DFT results

Crystal, Space group, System, Theory, Remark, Result, expt.
orthorhombic PbSbO2I(100) surface, "Cmcm, #63", slab thickness = 11.5 Å, BEEF-vdW, -, electron affinity 4.7 eV, -
Co8Au, I4/mmm, "(001) surface, 7.1 Å film", GGA-PBEsol, -, work function 4.8 eV, -
tetragonal Ba3Ti2O6(101) surface, "I4/mmm, #139", slab thickness = 11.7 Å, optPBE-vdW, -, density of states within about 0.2 eV of the Fermi level 0.531 states/eV per atom, -
wurtzite-stannite Cu2HgGeS4, Pmn21, "Br substituting for S (site 2 of 3), 1 in 16", r²SCAN, -, lattice constant a 7.726 Å; lattice constant b 6.575 Å; lattice constant c 6.425 Å; mean distance from the doped site to its 4 nearest neighbours 2.676 Å; change in volume per atom 2.505 %, -
Rb2Zn2OS2, C2/m, "neutral S interstitial, 28-atom cell", HSE, -, theoretical widest gap near the Fermi level 2.584 eV; theoretical gap between filled and empty levels 2.584 eV, -
trigonal CoNiCu4(11-20) surface, "P3m1, #156", slab thickness = 7.5 Å, HSE, -, theoretical band gap 0.0 eV, -
AgCuAl3, P-3m1, "Pd substituting for Ag, 1 in 8", r²SCAN, -, lattice constant a 4.223 Å; lattice constant c 10.35 Å; mean distance from the doped site to its 11 nearest neighbours 2.715 Å; change in volume per atom -0.733 %, -
trigonal PbMn2Cl6(11-20) surface, "P-31m, #162", slab thickness = 12.9 Å, PET-OMat-S (machine-learned potential), -, surface energy 0.1 J/m², -
monoclinic Bi4Sb2Se4Te5, "Cm, #8", "two-dimensional structure, 1L", DFT-LDA, -, mean electron effective mass 0.11 electron masses, -
trigonal Sr2CdO3, "P-3m1, #164", -, r2SCAN+rVV10, -, theoretical smallest direct gap 3.002 eV, -
tetragonal Ti2MoPd, "P4/mmm, #123", "Mn_Mo center, on 1 of 8 sublattice sites", GGA-PBEsol, -, substitution energy -0.1 eV, -
hexagonal Zr2NiAsP, "P6_3/mmc, #194", "Ni_As× center, periodic cell with 30 atoms", r2SCAN+rVV10, -, density of states within about 0.4 eV of the Fermi level 0.403 states/eV per atom, -
Sc9HfAl2, P4/mmm, -, r²SCAN, -, lattice constant a 4.455 Å; lattice constant c 13.62 Å, -
orthorhombic Mg2HgZn2Te5, "Imm2, #44", -, SOGGA, doubtful, mean electronic relative permittivity 8.605; long-wavelength refractive index (mean over directions) 2.933, -
monoclinic Ag2Al3, "C2/m, #12", -, GGA-PBEsol, -, volume 16 Å³ per atom, -
monoclinic ZrTiMo2C4(010) surface, "C2/m, #12", slab thickness = 4.6 Å, r²SCAN, -, density of states within about 0.2 eV of the Fermi level 0.411 states/eV per atom, -
orthorhombic Ti4AgIn3, "Fmmm, #69", "Al_In center (next to 4 Ag and 8 Ti), on 1 of 12 sublattice sites", GGA-PBEsol, -, substitution energy -0.2 eV, -
orthorhombic RhCo6Ni2Al3, "Fmmm, #69", "V_Al× center (next to 8 Co, 3 Ni and 1 Rh), 36-atom simulation cell, with respect to the elemental phases", GGA-PBEsol, doubtful: it relaxed to a cell whose proportions differ from the given one's by over 8%, formation energy 3.3 eV, -
MgGeO3 ilmenite, -, "Ni_Mg center, on 1 of 8 sublattice sites", HSE, -, theoretical widest gap near the Fermi level 5.333 eV; theoretical gap between filled and empty levels 5.333 eV; net spin moment of the cell 2 μB; largest spin moment on one atom 1.727 μB, "undoped MgGeO3 (Pbca): optical gap = 5.68 eV (polycrystal, 295 K, diffuse reflectance)"
orthorhombic LaYRh4Si4, "Cmmm, #65", -, TM, -, density of states within about 0.4 eV of the Fermi level 0.468 states/eV per atom, -
tetragonal Ti4CoCu3(100) surface, "I4mm, #107", slab thickness = 4.3 Å, r²SCAN, -, work function 4.1 eV, -
Mg4Ni2PdCu, C2/m, -, HSE, -, density of states within about 0.4 eV of the Fermi level 0.360 states/eV per atom, -
CaPt4Ge2, P42/mnm, "(001) surface, 7.9 Å film", r2SCAN+SOC, -, work function 4.5 eV, -
orthorhombic Ba2Cu2SO3, "Fmmm, #69", -, r²SCAN, -, formation energy -1.5 eV per atom, -